Calculated properties

DD-r2SCANH run on tetragonal SrZrO3 (I4/mcm), external pressure of 3 GPa finished: calculated lowest direct bandgap = 6.178 eV
PBEsol run on beta-Al2TiO5 (Cmcm), +2.4% biaxial strain in the (001) plane, other dimensions held finished: calculated lowest direct bandgap = 3.159 eV
HSE06 run on Cd2Nb2O7 (C2/m) finished: calculated lowest direct bandgap = 4.900 eV
mTASK run on C28H18N6 (P-1), external pressure of 1.5 GPa finished: calculated lowest direct bandgap = 0.290 eV
HSE06 run on RbIBr6 (P-1) finished: calculated lowest direct bandgap = 2.838 eV
HSE06 run on tetragonal perovskite SrHfO3, -1.5% uniaxial strain parallel to [110] finished: calculated lowest direct bandgap = 5.701 eV, E_strain = 2.923 meV per atom, uniaxial stress (+ tensile, − compressive) = -4.437 GPa; vs measured: SrHfO3 (Pnma): band gap = 6.1 eV (film, spectroscopic ellipsometry)
AM05 run on NaMgSbI6 (P312) finished: calculated lowest direct bandgap = 2.352 eV
r2SCAN run on NaGaTe2 (P-4m2) finished: calculated lowest direct bandgap = 0.788 eV
M06-SX run on AgNCO (Cmcm), external pressure of 8 GPa finished: calculated lowest direct bandgap = 3.460 eV, hole effective mass (harmonic mean over directions) = 0.798 mₑ
HSE06+D3 run on C6H18Si2Se (C2/c) finished: calculated lowest direct bandgap = 5.557 eV
evGW@r2SCAN run on B2PAs (R3m), +2.4% biaxial (10-10) strain at constant perpendicular cell length finished: calculated lowest direct bandgap = 3.605 eV
r2SCAN run on ordered Mg0.25Cd0.75S0.5Te0.25Se0.25 (Pm) finished: calculated lowest direct bandgap = 1.139 eV
r2SCAN+D4 run on ordered In0.875Ga0.125Se0.5S0.5 (P3m1), -1.5% uniaxial strain parallel to [0001] finished: calculated lowest direct bandgap = 0.966 eV
HSE06+D3 run on XeF4 (I4/m), external pressure of 8 GPa finished: calculated lowest direct bandgap = 4.895 eV
mBEEF run on MgAsP (Pna2_1) finished: calculated lowest direct bandgap = 1.984 eV
GW (G0W0 from HSE06) run on CTe2 (P4_2/mnm) finished: calculated lowest direct bandgap = 2.486 eV